First-principles data

strontium oxyorthosilicate (space group P4/ncc) by GW (G0W0 from r²SCAN) -> computed bandgap energy 6.51 eV
Na2NpTi2S6 (space group C2/m) by r²SCAN -> computed bandgap energy 0.00 eV
CrPt9Sb2 (space group P4/mmm) by HSE06 -> computed bandgap energy 0.00 eV
ordered Sr0.5Ca0.5N (space group C2/m) by HSE06 -> computed bandgap energy 1.23 eV
ZnNiTe3O8 (space group C2) by HSE06 -> computed bandgap energy 4.50 eV
Mo2SBr2 (space group Cmcm) by HSE06 -> computed bandgap energy 1.79 eV; vs experiment: band gap 1.64 eV (single crystal, direct, freshly cleaved bulk crystal surface, p-type, scanning tunneling spectroscopy)
TlAgZrF6 (space group P312) by HSE06 -> computed bandgap energy 5.38 eV
TlSbP2Se6 (space group P2_1) by HSE06 -> computed bandgap energy 2.07 eV; vs experiment: band gap 1.68 eV (powder, diffuse reflectance)
LiEuErS3 (space group C2/m) by HSE06 (remark: 4f levels left out) -> computed bandgap energy 0.88 eV
Ni3Pt7Cu2 (space group Fmmm) by r²SCAN -> computed bandgap energy 0.00 eV
K2Ni3S4 (space group Fmmm) by HSE06 -> computed bandgap energy 2.15 eV
BeAl2Po4 (space group I-4) by HSE06 -> computed bandgap energy 1.61 eV